Calculated properties

Compound; Space group; Case; experiment; Functional; Remark; Result
Sn2Cd2PbSeTe4; No. 65; -; -; PBEsol; doubtful: the cell and its end members may not have kept one structure; mixing enthalpy with respect to I4/mmm Sn2Pb3SeTe4 and I4/mmm Sn2Cd3SeTe4 12.00 meV/atom
BeTl2GeTe4; I-42m; Bi substituting for Be, 1 in 4; -; r2SCAN; -; "lattice parameter a 8.582 Å; c-axis lattice parameter 6.861 Å; average bond length at the dopant site (4 nearest neighbors) 2.998 Å; volumetric strain based on volume per atom 3.389 %"
LaO2; No. 71; Ti_La, 1/10 substitution; -; r2SCAN; -; "M_tot per cell 1 Bohr magnetons; largest atomic spin magnetic moment 0.216 Bohr magnetons"
Au5Ag6Zn; No. 71; -; -; PET-OMat-S (machine-learned potential); -; K0 104 GPa
BiIn2SbTe6; -; 2D sheet; -; HSE06; doubtful; electron affinity 4.60 eV
Ba3Sr2Al5Sn; No. 187; V_Sr^0, 33-atom supercell, elemental reference states; -; r2SCAN; doubtful; defect formation enthalpy ΔHf 1.36 eV
zircon-type ScVO4; -; -; optical gap = 3.49 eV (77 K, lowest band of the luminescence excitation spectrum); DD-r²SCANH; -; "computed widest DOS gap near the Fermi level EF 5.002 eV; computed energy separation between the highest filled and lowest empty states 5.002 eV"
Zr2Co2Sn (110) surface; No. 65; film thickness 3.7 Å; -; r2SCAN; -; workfunction 3.39 eV